- B11 AuTi in P4/nmm: r2SCAN meta-GGA modulus of rigidity (G) 69 GPa, Young modulus 180 GPa
- NdPt5 in P6/mmm: r2SCAN meta-GGA volume per atom 18.4 Å³/atom; vs observed: volume = 18.12 Å³/atom (diffraction)
- Hf5Mg3C in P6_3/mcm, NM calculation: r2SCAN meta-GGA ρ 9.15 g/cm3, cohesive energy per atom 4.94 eV atom⁻¹, density of states at the Fermi level 0.602 per eV per atom
- GaAuHf in P-6m2: r2SCAN meta-GGA ρ 13.60 g/cm3, energy above the lowest-energy combination of other phases 12 meV/atom, cohesive energy per atom 4.78 eV atom⁻¹, density of states at the Fermi level 0.29 per eV per atom
- GaInY2Ge in Pmc2_1: r2SCAN meta-GGA bulk elastic modulus 78 GPa
- Mo3Te4 in R-3, (01-12) surface: RPBE E_surf 0.20 J/m²
- RhHfSi in Pnma, isolated Ca solute atom: r2SCAN meta-GGA dissolution energy of calcium -0.13 eV, solution energy of Ca referenced to its chemical potential at saturation 0.89 eV, Ca impurity relaxation volume Ω_rel 5.7 Å3
- magnesium (210) surface in P4_132: r²SCAN+rVV10 workfunction 3.70 eV; vs observed: Mg (P63/mmc): work function = 3.68 eV (polycrystal, photoelectric)
- V9NiO15 (021) surface in P-1: r2SCAN meta-GGA E_surf 1.36 J/m²
- Sn2Ba3As4 in P2_1/c: r²SCAN+rVV10 bulk elastic modulus 40 GPa
- ZrSi2 in Cmcm, face: (0 1 0): a learned potential, on slabs that it relaxed and DFT didn't area-weighted surface energy of the Wulff shape (MLIP-relaxed slabs, no DFT relaxation) 1.90 J/m², percentage area of the dominant form in the equilibrium habit, from slabs optimised with a machine-learned interatomic potential and not DFT 17 %, flatness of the equilibrium crystal shape from slabs relaxed with a machine-learning potential rather than DFT 1.11, Wulff shape elongation (MLIP-relaxed slabs, no DFT relaxation) 1.03, sphericity Ψ of the Wulff construction from slabs optimized with a machine-learned interatomic potential and not with DFT 0.97, area fraction of {010} facets in the Wulff shape (MLIP-relaxed slabs, no DFT relaxation) 5 %
- ZrLa2N3 in P-3m1: r2SCAN meta-GGA Wulff shape elongation 1.05, equilibrium morphology flatness 1, surface area fraction of the dominant form on the equilibrium crystal shape 100 %, weighted surface energy γ̄ (Wulff shape) 0.76 J/m², E_f of a 5 nm nanoparticle -1.521 eV atom⁻¹, Wulff shape sphericity Ψ 0.81
- Hg2Cd2ZnTe5 in C2: HSE06 hybrid DFT computed energy gap 0.94 eV
- Hf3Ni2Si3 in Cmcm: r2SCAN meta-GGA bulk elastic modulus 179 GPa
- InCuO3 in R3m: r2SCAN meta-GGA computed energy gap 0.00 eV
- KGd(CO3)2 in C2/c: r2SCAN meta-GGA bulk elastic modulus 57 GPa